{"formula": "Sb₂SeS₂", "sg": "No. 8", "xc": "HSE06", "calculated least direct gap [eV]": 1.57, "experimental value": "Sb2SeS2 (alloy, Pnma): band gap 1.42 eV (film, optical transmission)"}
{"formula": "Sr5P2Cl4", "sg": "P2/m", "xc": "r²SCAN", "density [g/cm³]": 2.99, "cohesive energy [eV/atom]": 4.06}
{"formula": "Ba₃BeSe₄", "sg": "No. 217", "xc": "HSE06", "calculated band gap [eV]": 2.8}
{"formula": "LuAcO₃", "sg": "No. 62", "xc": "r²SCAN", "calculated band gap [eV]": 4.7}